Simulation summary

r2SCAN predicts that BaCaW2S8 [I-4] has a volume of 26.6 Å^3/atom.

PET-OMat-S (machine-learned potential) predicts that Ba₄SiGeO₈ [Pmn2₁, #31] has a volume of 17.1 Å^3/atom.

PET-OMAD-S+D3(BJ) (machine-learned potential) predicts that CS₂ [Cmce, #64] (at p = 3 GPa) (remark: doubtful: it relaxed to a cell whose proportions differ from the given one's by over 8%) has a volume of 18.8 Å^3/atom.

HSE06 gives TaAlN [P4/nmm, #129] a volume of 13.3 Å^3/atom.

PBEsol gives Na₂LaBiTeS₃ [Pm, #6] (+1% uniaxial strain parallel to [001]) a volume of 26.3 Å^3/atom.

HSE06 predicts that MnGaSn [I4mm, #107] (under biaxial strain of +1% in the (001) plane) has a volume of 20.4 Å^3/atom.

r2SCAN gives La₂PtSe [R3̄m, #166] a volume of 28.7 Å^3/atom.

r2SCAN gives Os [P63/mmc] a volume of 14.0 Å^3/atom. Measurements on Os (P63/mmc) find a volume of 13.98 Å³/atom (diffraction).

EAM (force field) gives CuAl₆ [C2/m, #12] a volume of 16.0 Å^3/atom.

HISS gives HfZr₅Rh₄Cu₂ [I4mm, #107] a volume of 17.4 Å^3/atom.

SevenNet-l3i5 (machine-learned potential) predicts that CdGaBiTe₂Se₂ [C2, #5] has a volume of 29.6 Å^3/atom.

PET-MAD-S 1.6+D3(BJ) (machine-learned potential) gives Al₂SSe₂ [Imm2, #44] a volume of 23.7 Å^3/atom.

HSE12s predicts that Ta₂NbIr [Fm3̄m, #225] has a volume of 16.5 Å^3/atom.

PBEsol predicts that RbCsHg₂As₂ [P3̄m1, #164] has a volume of 32.8 Å^3/atom.

PBEsol gives B₅N₂P₂As [I4̄m2, #119] (at p = 5 GPa) a volume of 9.3 Å^3/atom.

MS-B86bl predicts that ZrNiGe [P6₃mc, #186] has a volume of 15.8 Å^3/atom.

HSE03 gives MgCu₂In₂S₅ [Cm, #8] (under biaxial strain of +1.5% in the (010) plane) a volume of 22.3 Å^3/atom.

HSEsol predicts that ZnO [R3m, #160] has a volume of 11.6 Å^3/atom. In the lab, ZnO (P63mc) shows a volume of 11.80 Å³/atom (diffraction).

r2SCAN predicts that Ag₂ZnGeS₄ [Pc, #7] has a volume of 21.5 Å^3/atom.

r2SCAN predicts that Ta₂Sn [I4/mmm, #139] has a volume of 19.0 Å^3/atom.

r2SCAN gives Ga5AlAs2Sb4 [P3m1] a volume of 26.9 Å^3/atom.

HSE06 predicts that BiFeB2O6 [R-3] (remark: not the ground state) has a volume of 10.8 Å^3/atom.

r2SCAN gives Hf₂ZrTi₃N₆ [C2/m, #12] a volume of 10.7 Å^3/atom.

BEEF-vdW gives zinc-blende HgSe [F4̄3m, #216] (under biaxial strain of +1% in the (110) plane) a volume of 32.3 Å^3/atom. Measurements on unstrained HgSe (F-43m) find a volume of 28.15 Å³/atom (diffraction).

HISS predicts that L12 MnNi₃ [Pm3̄m, #221] (+1% uniaxial strain parallel to [001]) has a volume of 11.6 Å^3/atom. In the lab, unstrained MnNi3 (Pm-3m) shows a volume of 11.60 Å³/atom (diffraction).

r²SCAN+D4 predicts that Ba2OTe [P4/nmm] has a volume of 32.0 Å^3/atom. In experiments on Ba2OTe (P4/nmm), the volume is 31.49 Å³/atom (200 K, diffraction).

HSEsol gives Ca₃La₃AlGa₂Si₃ [C2, #5] a volume of 25.6 Å^3/atom.

LDA predicts that BSi₂P [I4̄2d, #122] (+2.4% uniaxial strain parallel to [100]) has a volume of 15.1 Å^3/atom.

r²SCAN+D3(BJ)-ATM predicts that beta-cristobalite AlPO₄ [F4̄3m, #216] has a volume of 17.5 Å^3/atom. In the lab, AlPO4 (P3221) shows a volume of 12.88 Å³/atom (298 K, diffraction).

r2SCAN predicts that ScMoV₄ [F4̄3m, #216] has a volume of 15.1 Å^3/atom.

r2SCAN gives CsIn₂NbTe₄ [I4̄2m, #121] a volume of 39.7 Å^3/atom.

GFN1-xTB (tight binding) gives Ti₂O [Cmcm, #63] a volume of 12.7 Å^3/atom.